Simulation summary

- CdMg2STe2 (#21): r2SCAN meta-GGA volume per atom 27.1 Å^3/atom
- Ru2O5 (C2/m): r2SCAN meta-GGA volume per atom 12.6 Å^3/atom
- β-NaN3: DFT (PBEsol) volume per atom 14.7 Å^3/atom
- Mg3SSe2 (#71), biaxial ε_∥ = -2%, (001) plane: SOGGA11 volume per atom 18.9 Å^3/atom
- In5N3P2 (R-3m): PET-OMat-S (machine-learned potential) volume per atom 16.1 Å^3/atom
- SrGa2Si2 (#164): AM05 volume per atom 21.9 Å^3/atom
- In2Al3N5 (R-3m): PET-OMat-S (machine-learned potential) volume per atom 10.2 Å^3/atom
- Sc4GeO8 (#12): r2SCAN meta-GGA volume per atom 11.9 Å^3/atom
- KClF (#139): PBEsol+D3 volume per atom 21.2 Å^3/atom
- MgCd3S3Se (#156), under 3 GPa pressure: SCAN volume per atom 24.3 Å^3/atom
- CdZn4Se2Te3 (#160): HISS+SOC volume per atom 27.3 Å^3/atom
- In3Ga2AsSb4 (#160): r2SCAN meta-GGA volume per atom 31.3 Å^3/atom
- stibnite Sb2S3 (Pnma), +2% uniaxial strain along [001]: DFT-LDA volume per atom 23.2 Å^3/atom [expt.: unstrained Sb2S3 (Pnma): volume 24.41 Å³/atom (diffraction)]
- Ti2Pt2S3Se5 (Pm), +0.75% uniaxial strain along [001]: r2SCAN+D3(BJ) volume per atom 21.0 Å^3/atom
- MgSnN2 (I-42d): DFT (PBEsol) volume per atom 14.0 Å^3/atom
- tetragonal SrC2, biaxial ε_∥ = -1.2%, (110) plane: HSE06 hybrid DFT volume per atom 18.8 Å^3/atom [expt.: unstrained SrC2 (I4/mmm): volume 19.09 Å³/atom (diffraction)]
- LuGa4AlP6 (P3m1): DFT (PBEsol) volume per atom 21.4 Å^3/atom
- MgCuLa (#189): DFT (PBEsol) volume per atom 23.8 Å^3/atom
- TiNiPd2 (P4/mmm), at 3 GPa: PET-OMat-S (machine-learned potential) volume per atom 13.8 Å^3/atom
- LiS8 (P-1): SCAN+rVV10 volume per atom 20.9 Å^3/atom
- TiRuFeGe (F-43m), +3% uniaxial strain along [001]: DFT (PBEsol) volume per atom 12.9 Å^3/atom
- MnCo3 (#221): LAK volume per atom 12.7 Å^3/atom
- PrCu2B2 (#69): DFT (PBEsol) volume per atom 12.1 Å^3/atom
- Co2CuAl (Fm-3m): MACE-MPA-0 (machine-learned potential) volume per atom 11.6 Å^3/atom